Calculated properties

tetragonal Ga$_{2}$Y (No. 141)
functional: DFT (r2SCAN)
formation energy: -0.76 eV per atom
experiment: Ga2Y (P6/mmm): formation enthalpy = -204 kJ/mol (give or take 0.024, by direct synthesis calorimetry)

rhombohedral F$_{6}$HgPt (No. 148)
functional: DFT (r2SCAN)
density: 7.49 g/cm³
energy above competing phases: -85 meV/atom
cohesive energy: 3.02 eV/atom
experiment: density = 7.55 g/cm³ (LiSbF6 type, powder)

cubic magnesium hexafluorozirconate
functional: r2SCAN+rVV10
volume: 15.8 Å³ per atom

alpha-titanium nitride bromide
functional: vdW-DF3-opt2
density: 4.32 g/cm³
energy above competing phases: -32 meV/atom